Computed values

When Sr2AlTaO6 (P4/mmm, #123) (6 GPa) is calculated with r²SCAN, the mean atomic volume is 11.7 A^3/atom. We ran non-SCC DFTB (tight binding) on β-quartz SiO2 (ε_biax = +4.5% in the (0001) plane) and found that its mean atomic volume is 13.4 A^3/atom. Measurements on unstrained SiO2 (P6222) find a volume of 13.23 Å³/atom (diffraction). We ran rigid-ion Morse (force field) on SrTiO3 (P4/mbm, #127) (ε_biax = -0.8% in the (110) plane) and found that its mean atomic volume is 12.0 A^3/atom. As measured, unstrained SrTiO3 (Pm-3m) has a volume of 11.91 Å³/atom (diffraction). We ran PBEsol on M-YNbO4 (under uniaxial strain of +2.25% in the [001] direction) and found that its mean atomic volume is 12.2 A^3/atom. In the lab, unstrained YNbO4 (C2/c) shows a volume of 12.36 Å³/atom (diffraction). When W2MoN3 (P3m1) (-2% biaxial strain in the (0001) plane) is calculated with AM05, the mean atomic volume is 11.2 A^3/atom. We ran SevenNet-l3i5 (machine-learned potential) on ordered Hf0.25Zr0.75Se2 (Pmmm, #47) and found that its mean atomic volume is 23.6 A^3/atom. We ran PBEsol on InGaAlN3 (Cmc21) (+1% biaxial strain in the (010) plane) and found that its mean atomic volume is 12.5 A^3/atom. We ran SevenNet-0 (machine-learned potential) on Pb2ScTaO6 (Amm2, #38) and found that its mean atomic volume is 14.2 A^3/atom. When Au2Cu2InSn (I4mm) is calculated with PBE, the mean atomic volume is 18.7 A^3/atom. We ran PET-OMAD-S (machine-learned potential) on YScAl2N4 (Pmm2) (-3% uniaxial strain along [100]) and found that its mean atomic volume is 10.4 A^3/atom. When Sb4Al2P3As3 (P3m1) is calculated with PET-OMAD-S+D3(BJ) (machine-learned potential), the mean atomic volume is 26.7 A^3/atom. We ran PBEsol on ordered Ni2Ge0.25Si0.75 (Pm, #6) and found that its mean atomic volume is 10.8 A^3/atom. We ran PET-OMAD-S+D3(BJ) (machine-learned potential) on WSTe (R3m, #160) and found that its mean atomic volume is 19.2 A^3/atom. We ran PBEsol on Co3NiSi8 (Cmmm, #65) (under uniaxial strain of +1% in the [010] direction) and found that its mean atomic volume is 12.6 A^3/atom. We ran PBEsol on InGa3Al2Sb6 (Cm) and found that its mean atomic volume is 29.8 A^3/atom. We ran PBE on orthorhombic ZnSiN2 (Pna21, #33) (ε_biax = +1% in the (010) plane) and found that its mean atomic volume is 10.7 A^3/atom.